Calculated properties

r2SCAN predicts that Sc5Sb4Se (I4/m) has a bulk modulus B0 of 73 GPa.
PBEsol predicts that Al3NP2 (P3m1) (with the lattice vectors of Ga3NP2) has a bulk modulus B0 of 97 GPa.
HSE06 predicts that Al6Zn6LuY2 (Fmmm) has a bulk modulus B0 of 84 GPa.
Measurements on NbC (Fm-3m) find a bulk modulus of 296 GPa. HSE06 predicts that niobium carbide (P-6m2) has a bulk modulus B0 of 295 GPa.
Stillinger-Weber (force field) gives Hg8SSe7 (P3m1) a bulk modulus B0 of 53 GPa.
PET-OMat-S (machine-learned potential) gives Lu2ZnSi2 (Immm) a bulk modulus B0 of 87 GPa.
r2SCAN gives MoPO4 (Cmcm) (at p = 15 GPa) (remark: not the ground state) a bulk modulus B0 of 161 GPa.
r2SCAN predicts that ZrAgGe2 (P4/nmm) has a bulk modulus B0 of 116 GPa.
PET-OMat-S (machine-learned potential) predicts that Ir3PtZr2Si4 (P-4m2) (with the lattice vectors of Zr2PtNi3Si4) has a bulk modulus B0 of 330 GPa.
In experiments on CdSe (wurtzite, P63mc), the bulk modulus is 53 GPa. r2SCAN+D3(BJ) predicts that zinc-blende cadmium selenide has a bulk modulus B0 of 54 GPa.
MACE-MPA-0 (machine-learned potential) gives Mn5Si2Al (I4/mmm) a bulk modulus B0 of 142 GPa.
PET-OMat-S (machine-learned potential) predicts that ZnCrO2 (Cmmm) (remark: doubtful: it relaxed to a cell whose proportions differ from the given one's by over 8%) has a bulk modulus B0 of 122 GPa.
PBEsol predicts that SnFe2Si (P4/mmm) (with the lattice vectors of Fe2GaSi) has a bulk modulus B0 of 365 GPa.
SevenNet-0 (machine-learned potential) predicts that YMgNO (Pca21) (with the lattice vectors of MgLaNO) has a bulk modulus B0 of 51 GPa.
r2SCAN gives BiIrCa2O6 (R-3) a bulk modulus B0 of 122 GPa.
r2SCAN gives In3LiCo4 (P4/mmm) a bulk modulus B0 of 108 GPa.
LDA gives PdSrF6 (R-3) a bulk modulus B0 of 50 GPa.
rVV10 gives MnPt2Fe (Pmmm) (remark: not the ground state) a bulk modulus B0 of 167 GPa.
PBEsol predicts that Rb2AgCuTe2 (P-6m2) has a bulk modulus B0 of 29 GPa.
rVV10 gives TiHfSe2Te2 (Cm) a bulk modulus B0 of 32 GPa.
PBEsol gives Rb2TeCl4I2 (I4/m) a bulk modulus B0 of 9 GPa.
PET-OMat-S+D3(BJ) (machine-learned potential) gives InGeS3 (C2/m) a bulk modulus B0 of 36 GPa.
MACE-MPA-0 (machine-learned potential) predicts that Fe3Pt2Mn3 (R-3m) (remark: not the ground state) has a bulk modulus B0 of 167 GPa.
PBEsol gives LuZrBi (P4/nmm) a bulk modulus B0 of 83 GPa.